DFT results

TaNb3Co4P4 [Pm], +2.25% shear strain between [100] and [001] by r2SCAN → mean NN distance 2.337 Å, distance from niobium to the closest atom in its first coordination shell 2.526 Å, first-shell Nb bond distance (max.) 3.003 Å
Be4Mg2SeTe5 [Cm], at 2 GPa by PBEsol (remark: doubtful) → electron band mass 0.37 m_0
NaUSe4 [R-3m] by LDA → ΔE_f -0.68 eV per atom
kyanite (Al2SiO5), +2% biaxial strain in the (001) plane by r2SCAN → atomic volume 9.4 Å^3/atom [measured: unstrained Al2SiO5 (P-1): volume = 9.19 Å³/atom (diffraction)]
double perovskite Ba2CuOsO6, -3% biaxial strain in the (001) plane by SevenNet-l3i5 (machine-learned potential) → atomic volume 14.2 Å^3/atom
SrMg2InGe [I4mm], at 1.5 GPa by PET-OMat-S (machine-learned potential) → atomic volume 25.2 Å^3/atom
Nb2VCr2N5 [R3m] by MACE-MPA-0 (machine-learned potential) → bulk modulus 254 GPa
palmierite-type Ba3Nb2O8 [R-3m] by HSE06 → density 5.308 g/cc, mean NN distance 2.019 Å, cell parameter a 6.093 Å, unit cell dimension c 21.19 Å, mean distance between the Ba site and its first-shell neighbors 2.726 Å [measured: a = 6.048, c = 21.289 Å (diffraction)]